Task: estimate the PBEsol result for BiBa2Rb2Sb (space group #115).
Answer: shear modulus (Hill average) 7.92 GPa, Young's modulus (Hill average) 20.82 GPa, elastic constant C11 28.71 GPa, elastic constant C12 15.59 GPa and elastic constant C13 11.66 GPa

Q: What does HSEsol give for SnSr4Si2GeO12 (space group #1)?
A: The calculated band gap is 4.44 eV.

Q: What does MACE-MPA-0 (machine-learned potential) give for Zr3Nb2TiN6 (space group P3m1)?
A: The shear modulus (Hill average) is 162.9 GPa, the Young's modulus (Hill average) is 409.6 GPa, the elastic constant C11 is 511.7 GPa, the elastic constant C12 is 145.7 GPa, the elastic constant C13 is 170.4 GPa and the elastic constant C33 is 533.6 GPa.

Task: estimate the r2SCAN result for Ag2MgGeTe4 (space group #121).
Answer: lowest optical phonon at the zone centre (negative if imaginary) 31.65 cm⁻¹

Q: What does SOGGA give for Na2ScO6Br (space group R-3)?
A: The electron effective mass is 0.97 m_e.

Q: What does SevenNet-l3i5 (machine-learned potential) give for Ti3NbMoAl3 (space group P4mm) (remark: doubtful: it relaxed to a cell whose proportions differ from the given one's by over 8%)?
A: The volume is 16.4 Å³/atom.

Q: What does r2SCAN+SOC give for PbIn2CaBr6 (space group #146) (+1.5% [0001] uniaxial strain)?
A: The volume is 37.1 Å³/atom.

Task: estimate the SG4 result for Ga3CuP2S2 (space group #115).
Answer: volume 19.1 Å³/atom

Q: What does B3LYP give for Sr4SiGeO8 (space group #22) (shear strain of +0.75% between the [100] and [001] directions)?
A: The lowest optical phonon at the zone centre (negative if imaginary) is 74.76 cm⁻¹.

Q: What does r2SCAN give for SnLiF3 (space group #160) (in the unit cell of LiGeF3)?
A: The calculated smallest direct gap is 4.394 eV.

Q: What does r2SCAN+D3(BJ) give for ordered CdS0.25Se0.75 (space group #160) (ε_biax = -2% in the (0001) plane)?
A: The volume is 26.9 Å³/atom.

Task: estimate the PBEsol+SOC result for Zn3AuPd2 (space group #123) (under 5 GPa).
Answer: density of states within about 0.2 eV of the Fermi level 0.294 states/eV per atom

Task: estimate the LDA result for MgSr5S6 (space group #12) (-1.2% [010] uniaxial strain).
Answer: calculated band gap 2.29 eV

Task: estimate the r2SCAN-L result for Mo2N (space group P63/mmc).
Answer: volume 12.1 Å³/atom
Experiment gives Mo2N (I41/amd) a volume of 11.76 Å³/atom (diffraction).

Q: What does LDA give for Pb3GeSn2 (space group P3m1)?
A: The density of states within about 0.2 eV of the Fermi level is 0.142 states/eV per atom, the shear modulus (Hill average) is 20.51 GPa, the Young's modulus (Hill average) is 52.76 GPa, the elastic constant C11 is 71.44 GPa, the elastic constant C12 is 27.43 GPa and the elastic constant C13 is 24.29 GPa.

Q: What does HSE06 give for Cu3S2 (space group #155) (in the unit cell of Pd3S2) (remark: without LO-TO splitting)?
A: The highest zone-center phonon is 248 cm-1.

Q: What does PET-OMAD-S (machine-learned potential) give for Al2S3 (space group Imm2)?
A: The bulk modulus is 31 GPa.

Q: What does HSE06 give for Zn2SrBa2 (space group #164) (remark: without LO-TO splitting)?
A: The highest zone-center phonon is 113 cm-1.

Q: What does rVV10 give for FeMnO2 (space group #123)?
A: The lowest optical phonon at the zone centre (negative if imaginary) is 82.32 cm⁻¹.

Task: estimate the rev-vdW-DF2 result for SbSeBr (antimony selenobromide) (space group #160).
Answer: formation energy -0.54 eV/atom

Q: What does r2SCAN give for Ge2N2O (space group #36) (-1% [010] uniaxial strain)?
A: The energy relative to the unstrained cell is 0.637 meV/atom and the uniaxial stress, positive in tension is -1.478 GPa.

Task: estimate the PBEsol result for K4H2ClBr (space group #10) (under biaxial strain of +3% in the (001) plane, other dimensions fixed).
Answer: calculated band gap 3.38 eV

Task: estimate the r2SCAN result for Fe2PbS4 (space group #87).
Answer: magnetic moment 0.00 μB/atom

Task: estimate the r2SCAN result for Be2KCsBr6 (space group #8) (ε_biax = +1.5% in the (100) plane).
Answer: longest distance from Br to its first shell of neighbours 2.305 Å and strain normal to the (100) plane -0.779 %

Q: What does PBEsol give for MgKBO3 (space group #15) (remark: without LO-TO splitting)?
A: The highest zone-center phonon is 1270 cm-1.

Task: estimate the optB88-vdW result for Lu2Ti2O7 (space group C2/m).
Answer: volume 14.4 Å³/atom

Task: estimate the r2SCAN result for MgYScHfO6 (space group R3) (-3.6% biaxial strain in the (0001) plane, other dimensions held).
Answer: static dielectric constant 13.7

Task: estimate the HSE06 result for Heusler TaRu2Al (space group Fm-3m).
Answer: lowest optical phonon at the zone centre (negative if imaginary) 183.3 cm⁻¹

Task: estimate the PBEsol result for K2CdThTeS3 (space group Pm).
Answer: bulk modulus 32 GPa

Q: What does r2SCAN give for BeHg2Zn2Se5 (space group I-4m2)?
A: The hole mass (harmonic mean over directions) is 0.195 m_e.

Task: estimate the HSE06 result for ordered Mg0.75Zn0.25O (space group #166) (+1.6% [1-100] uniaxial strain).
Answer: calculated band gap 5.08 eV

Q: What does PBEsol give for TiTaGe2Si2 (space group #5) (remark: without LO-TO splitting)?
A: The highest zone-center phonon is 372 cm-1.